Computed values

TiNbZn2 [P4/mmm], -2% uniaxial strain along [100] by HSE12 -> cell volume per atom 15 Å3/atom
Hf2OZr2 [P4/mmm] by HSE06 hybrid DFT -> cell volume per atom 19 Å3/atom
strontium stannate [C2/m] by GGA-PBEsol -> cell volume per atom 15 Å3/atom; vs measured: SrSnO3 (Pnma): volume 13.07 Å³/atom (diffraction)
Mg3MoP4 [Pmn21], uniaxial strain ε = +1% along [100] by r2SCAN meta-GGA -> cell volume per atom 24 Å3/atom
KLaTi2O6 [C2/m] by r2SCAN+D3(BJ)-ATM -> cell volume per atom 17 Å3/atom
ordered Ba0.5Sr0.5PbBr4 [P-1] by r2SCAN+rVV10 -> cell volume per atom 37 Å3/atom
ordered YHf0.5Zr0.5Sb [Immm] by r2SCAN meta-GGA -> cell volume per atom 25 Å3/atom
FK2O2Rh [P-3m1] by optB88-vdW -> cell volume per atom 14 Å3/atom